According to an optimally tuned hybrid with spin-orbit coupling, BiTaO4 [Pnna] has a calculated energy band gap of 4.58 eV. Experiment gives BiTaO4 (phase not stated) a band gap of 2.6 eV.

At the HSE level, potassium samarium selenide (KSmSe₂) [R-3m, No. 166] (remark: 4f levels left out) shows a calculated energy band gap of 2.64 eV.

At the HSE level, FeB₂ (iron diboride) [Pnma, No. 62] shows a calculated energy band gap of 1.17 eV.

According to HSE, MgBeGe₂As₄ [I-4, No. 82] has a calculated energy band gap of 1.27 eV.

At the HSE level, Pd(NO3)2 [P21/c] shows a calculated energy band gap of 3.54 eV.

At the r²SCAN level, wurtzite BeS [P63mc] shows a calculated energy band gap of 4.12 eV. Experiment gives BeS (F-43m) a band gap of 5.5 eV.

According to HSE06+D3, ordered Hg₀.₂₅Cd₀.₇₅Te [I-42m, No. 121] has a calculated energy band gap of 1.26 eV. In the lab, Hg0.25Cd0.75Te (alloy, F-43m) shows an optical gap of 1.03 eV (film, electrodeposited, annealed at 300 C, optical absorption).

At the HSE level, Ta₃Sb₅O₁₅ [Pnc2, No. 30] shows a calculated energy band gap of 3.01 eV.

According to HSE, Hf₂GeN [P6₃/mmc, No. 194] has a calculated energy band gap of 0.00 eV.

According to HSE, Cs₃BaEu₄Mo₈O₃₂ [F222, No. 22] has a calculated energy band gap of 0.00 eV.

According to HSE, Sr8Cu16O15S [Fmm2] has a calculated energy band gap of 3.13 eV.

At the HSE level, Hf3CuN [Cmcm] shows a calculated energy band gap of 0.00 eV.

According to HSE, BaSrMgTeO₆ [F-43m, No. 216] has a calculated energy band gap of 4.24 eV.

According to r²SCAN, cobalt hydride (Co₆H) [P-3m1, No. 164] has a calculated energy band gap of 0.00 eV.

According to r2SCAN+D4, mercury arsenide (HgAs₂) [I4₁22, No. 98] has a calculated energy band gap of 0.00 eV.

According to HSE, Cu₃TaTeS₃ [R3m, No. 160] has a calculated energy band gap of 2.51 eV.

According to HSE, copper gallium telluride (CuGa₅Te₈) [P-42m, No. 111] has a calculated energy band gap of 1.01 eV.

According to HSE, sodium copper arsenide (Na₂CuAs) [Cmcm, No. 63] has a calculated energy band gap of 1.27 eV.

According to r²SCAN, intermetallic Mg₄NiSn [Immm, No. 71] has a calculated energy band gap of 0.00 eV.

According to HSE, Hf8Zr7TaO32 [P1] has a calculated energy band gap of 1.36 eV.

According to HSE, cesium lanthanum molybdenum oxide (CsLaMo₂O₈) [C2/c, No. 15] has a calculated energy band gap of 4.88 eV.

According to HSE, LaPN₂ [C2/c, No. 15] has a calculated energy band gap of 1.82 eV.

At the DD-RSH-CAM level, ilmenite-type magnesium metatitanate shows a calculated energy band gap of 6.73 eV. Experiment gives it a band gap of 3.7 eV (298 K).

According to an optimally tuned hybrid with spin-orbit coupling, Ruddlesden–Popper Sr₄Ti₃O₁₀ has a calculated energy band gap of 3.83 eV. Measurements on Sr4Ti3O10 (I4/mmm) find a band gap of 3.39 eV (film, 49.3 nm, in the basal plane, ellipsometry and reflectivity).

At the HSE level, barium tungsten molybdenum oxide (Ba₆WMo₃O₁₈) [R3, No. 146] shows a calculated energy band gap of 4.44 eV.

According to HSE, BaSi₂O₅ (barium disilicate) [C2/c, No. 15] has a calculated energy band gap of 6.57 eV.

According to r²SCAN, Ag₂Al₂Te₃S [C2, No. 5] has a calculated energy band gap of 1.71 eV.

According to HSE, spinel magnesium scandium selenide [Fd-3m, No. 227] has a calculated energy band gap of 2.02 eV. Experiment gives it an optical gap of 2.3 eV (a weak edge, below a stronger one near 2.8 eV, at 295 K, from a Tauc plot of absorption, on a powder).

According to an optimally tuned hybrid with spin-orbit coupling, La3SbS6 [Cmc21] has a calculated energy band gap of 2.21 eV.

At the HSE level, lanthanum silver tin sulfide (La₃AgSnS₇) [P6₃, No. 173] shows a calculated energy band gap of 2.97 eV.

At the HSE level, Cu₂CdGeTeSe₃ [Cm, No. 8] shows a calculated energy band gap of 0.75 eV.

According to HSE, ErWB4 [Pbam] (remark: 4f levels left out) has a calculated energy band gap of 0.42 eV.